Calculated properties

When MoWN2 in I4mm is calculated with PET-OMat-S (machine-learned potential), the ΔH_f is -0.23 eV per atom. We ran HSE06@PBE on AlGaO3 in Cm and found that its calculated E_gap is 4.97 eV. As measured, AlGaO3 (alloy, R-3c) has a band gap of 6.45 eV (film, XPS energy-loss onset). When Zn2CdMgGe2O8 in Imm2 is calculated with MACE-MPA-0 (machine-learned potential), the polycrystalline shear modulus in the Voigt-Reuss-Hill approximation is 53.19 GPa, the Hill-averaged Young's modulus is 141.9 GPa, the highest zone-center phonon frequency of the computed cell is 679.2 1/cm and the mixing energy relative to CdZnGeO4 and MgZnGeO4 in the Imma structure is 9.842 meV per atom. When AuAgK4Sb2 in C2/m is calculated with GGA-PBEsol, the unit-cell parameter a is 8.050 Å, the lattice constant b is 10.43 Å, the unit cell dimension c is 6.266 Å, the ρ is 4.449 g/cm³, the average nearest-neighbor distance is 3.098 Å and the cell angle beta (conventional cell) is 90.56 °. When SnCuAg2(0 1 0) in P2_1/m (6.8 Å film) is calculated with LDA, the calculated E_gap is 0.00 eV. We ran r²SCAN on SnGeSb2SeTe4 in Cm and found that its calculated E_gap is 0.00 eV. We ran r²SCAN on the Li(Nb)^0 defect in NbLi4KO5 in P-1 (44-atom cell, from the pure elements) and found that its ΔE_f is 12.65 eV. When the Te(Br) defect (next to 2 Cd) in MgCdBr2I2 in Pmm2 (25% Te) is calculated with PBE+D3, the total magnetization of the cell is 1 μ_B and the maximum spin magnetic moment on a single atom is 0.817 μ_B.